Computed values

Task: estimate the PBEsol result for NaNi2AlO6 [C2/m].
Answer: E_form -1.57 eV per atom

Task: estimate the r2SCAN result for Fe4O5 [Cmcm].
Answer: mass per unit volume 5.75 g/cm³, signed distance to the hull of all other phases (positive above) 95 meV/atom, E_coh 5.15 eV per atom and DOS at EF 0.23 per eV per atom

Task: estimate the r2SCAN result for Mn5Ge3N [P63/mcm].
Answer: E_form -0.23 eV per atom

Q: What does r2SCAN give for Ni4Se5 [C2221]?
A: The mass per unit volume is 6.88 g/cm³, the signed distance to the hull of all other phases (positive above) is 70 meV/atom, the E_coh is 3.77 eV per atom and the DOS at EF is 0.47 per eV per atom.
Experimentally, NiSe1.25 (alloy, monoclinic, distorted NiAs type, C2/m) has a density of 7.027 g/cm³ (293 K, X-ray density).

Q: What does r²SCAN+rVV10 give for NaSbSe2 [Cc]?
A: The atomic volume is 27.2 A^3/atom.

Q: What does r2SCAN give for TaIr5P [P4/mmm]?
A: The magnetization M is 0.00 μ_B/atom.

Task: estimate the r2SCAN result for SbNH3Cl7 [P1].
Answer: atomic volume 21.7 A^3/atom

Q: What does r²SCANh give for Li2CaSiS4 [I-42m]?
A: The calculated smallest direct band-gap energy Eg,dir is 3.73 eV, the mass per unit volume is 2.26 g/cm³ and the signed distance to the hull of all other phases (positive above) is 9 meV/atom.

Q: What does r2SCAN give for Cs2MgMn4Sb4 [Amm2]?
A: The mass per unit volume is 4.82 g/cm³, the signed distance to the hull of all other phases (positive above) is 18 meV/atom, the E_coh is 2.80 eV per atom and the DOS at EF is 0.03 per eV per atom.

Q: What does r2SCAN give for Li2PtSn [F-43m]?
A: The N(EF) divided by the mean N(E) on the fuller side is 0.94 and the mean DOS on the fuller side of the Fermi level is 0.34 per eV per atom.

Q: What does r2SCAN give for Mg2NbB6 [P6/mmm] (without spin polarization)?
A: The K0 is 185 GPa.

Task: estimate the r2SCAN result for MgRuRhSb [P4/nmm].
Answer: magnetization M 0.00 μ_B/atom

Task: estimate the r²SCAN+rVV10 result for AuIn3Sb2Te2 [P-4m2].
Answer: E_form -0.22 eV per atom

Task: estimate the r²SCAN+rVV10 result for GdOBr (gadolinium oxide bromide) [P4/nmm].
Answer: magnetization M 0.00 μ_B/atom

Q: What does r²SCAN+rVV10 give for TiNBr [Pca21]?
A: The atomic volume is 22.9 A^3/atom.
Experimentally, TiNBr (Pmmn) has a volume of 18.26 Å³/atom (diffraction).

Q: What does DD-r²SCANH give for NaH2BS3O12 [P1]?
A: The offset of the lowest direct gap above the band gap computed with DD-r²SCANH is 0.17 eV.

Task: estimate the r²SCAN+rVV10 result for TeO2 (tellurium(IV) oxide) [P-421m].
Answer: shear modulus 25 GPa and Young's modulus (Y) 62 GPa
When TeO2 (P41212) is measured, the Young's modulus is 45 GPa. When TeO2 (paratellurite, P41212) is measured, the shear modulus is 19 GPa (298 K, isotropic average).

Task: estimate the PBE result for EuNi5P3 [Cmcm].
Answer: E_form -0.78 eV per atom

Task: estimate the r²SCAN+rVV10 result for Lu8B18O27Cl24 [R3].
Answer: E_form -2.56 eV per atom

Q: What does r²SCAN+U give for LiCrVO4 [Imma]?
A: The E_form is -2.44 eV per atom.

Task: estimate the r2SCAN result for MnFeGaO4 [Imma].
Answer: mass per unit volume 5.45 g/cm³, signed distance to the hull of all other phases (positive above) 17 meV/atom and E_coh 5.07 eV per atom

Task: estimate the a learned potential, on a structure that the potential relaxed and DFT didn't result for Na4SiO4 (tetrasodium silicate) [I-42m].
Answer: volume after relaxation with a machine-learning interatomic potential instead of DFT 16.43 A^3/atom, formation energy from a machine-learning potential on its own relaxed structure without DFT relaxation -2.258 eV per atom and ΔE_MLIP vs. competing phases (MLIP-relaxed, not DFT-relaxed) 122 meV/atom
Experiment gives Na4SiO4 (P-1) a volume of 12.71 Å³/atom (diffraction) and a formation enthalpy of -490.3 kcal/mol, or -2.362 eV/atom (single crystal, 298 K).

Task: estimate the PBEsol result for TcNi6Ga [P4/mmm].
Answer: E_form -0.15 eV per atom

Task: estimate the r²SCAN with spin-orbit coupling result for MgBeSe2 [I-42d].
Answer: valley splitting at the valence band maximum (r2SCAN) 0.000 meV